DFT results

With TPSS, we obtain for Ag2GePbTe4 [#40] ((001) in-plane biaxial strain of -2.4%, no out-of-plane cell relaxation) a calculated band gap of 0.33 eV. With PBEsol, we obtain for C15 Al2Sc ((001) in-plane biaxial strain of +3%) a calculated band gap of 0.00 eV. Experimentally, unstrained Al2Sc (C15 (Cu2Mg type), Fd-3m) has a band gap of 0 eV (a metal, no gap). Calculations on AuCa2InO4 [#123] (in the Ca2AuGaO4 lattice) with LDA yield a calculated band gap of 0.00 eV. With HSE06@PBE, we obtain for BiSb3Se2Te4 [#8] ((001) in-plane biaxial strain of +1.6%) (remark: doubtful: the gap is so narrow that the bands may be crossed or inverted) a calculated band gap of 0.13 eV. Calculations on CdTe2Zn [#115] with revPBE+D3 yield a calculated band gap of 1.10 eV. With r²SCAN, we obtain for LiO4Ti3 [#65] a calculated band gap of 0.00 eV. With GFN1-xTB (tight binding), we obtain for S8TaW3 [#25] ((010) in-plane biaxial strain of +2%) a calculated band gap of 0.00 eV. Calculations on CaMn4O8 [#166] with r²SCAN yield a calculated band gap of 0.00 eV. With r²SCAN, we obtain for MgO2Sn [#99] (under an applied pressure of 6 GPa) a calculated band gap of 1.11 eV. Calculations on GeMg2O6Ti [#146] with PBE+U yield a calculated band gap of 3.66 eV. With PBE, we obtain for a 2D sheet of HfO2 (in-plane εxx = εyy = -1.2%) a calculated band gap of 4.89 eV. Calculations on AlN (under an applied pressure of 3 GPa) with HSE06 yield a calculated band gap of 5.53 eV. When AlN (wurtzite, P63mc) at ambient pressure is measured, the band gap is 6.2 eV (298 K). Calculations on HfZr3Se8 [C2/m] (-1.2% uniaxial strain along [100]) with r²SCAN yield a calculated band gap of 0.54 eV. With PBE, we obtain for Cu2InO4Sc [#164] (in the Cu2InAlO4 lattice) a calculated band gap of 0.80 eV. Calculations on Mo3S3Te5W [#6] ((001) in-plane biaxial strain of +1.6%) with r²SCAN yield a calculated band gap of 0.55 eV. Calculations on LiO4PZn [#82] with PBE yield a calculated band gap of 4.30 eV. With PBEsol, we obtain for Mo3CrN4 [P2/m] (+3% biaxial strain in the (001) plane, other dimensions held) (remark: doubtful) a calculated band gap of 0.00 eV. With PBE, we obtain for CoNiSi2 [Pmm2] (+4.5% shear strain between [001] and [010]) a calculated band gap of 0.00 eV. With GFN1-xTB (tight binding), we obtain for S7SeW4 [#6] ((001) in-plane biaxial strain of -2.4%) a calculated band gap of 1.68 eV. Calculations on InO3Sc [#155] ((0001) in-plane biaxial strain of -3%) with r²SCAN yield a calculated band gap of 3.69 eV. Calculations on Ag [#191] with PBE yield a calculated band gap of 0.00 eV. In the lab, Ag (Fm-3m) shows a band gap of 0 eV (a metal, no gap). With PBEsol, we obtain for AlAsGaSb [#160] ((0001) in-plane biaxial strain of +3%) a calculated band gap of 0.29 eV. Calculations on cubic perovskite HfO3Pb (under an applied pressure of 16 GPa) with r²SCAN yield a calculated band gap of 2.95 eV. Measurements on HfO3Pb (perovskite, Pbam) at ambient pressure find a band gap of 3.4 eV (optical measurement). With rSCAN, we obtain for fluorite O2Si a calculated band gap of 2.65 eV. As measured, O2Si (amorphous, fused silica) has a band gap of 9.0 eV (298 K). Calculations on K2O6BrCl [R3m] (+1.2% uniaxial strain along [1-100]) with HSEsol yield a calculated band gap of 5.83 eV. Calculations on BeCd5S3Se3 [#156] with r²SCAN yield a calculated band gap of 1.10 eV. Calculations on Al4P3Sb [#215] (in the Al4AsP3 lattice) with HSE06@PBE yield a calculated band gap of 1.04 eV. Calculations on CMoNTi [#160] (in the TiZrCN lattice) with revTPSS yield a calculated band gap of 0.00 eV. Calculations on HfO8Si2Sn [#119] with PBE0@PBE yield a calculated band gap of 5.14 eV. Calculations on S3SeZn4 [#156] with GW (G0W0@PBEsol) yield a calculated band gap of 2.67 eV. With HSE06@PBE, we obtain for alpha-O3Rh2 a calculated band gap of 2.15 eV. As measured, it has a band gap of 1.4 eV (I). With GW (G0W0@PBE), we obtain for wurtzite GaP a calculated band gap of 2.02 eV. As measured, GaP (wurtzite, P63mc) has a band gap of 2.13 eV (nanostructure, 4 K).